formula, space group, theory, volume per atom [A^3/atom], experimental value
MgIn, P4/mmm, DFT (PBE), 23.5, volume = 23.03 Å³/atom (diffraction)
Zn2SeTe, "R3m, rhombohedral", Stillinger-Weber (force field), 25.6, -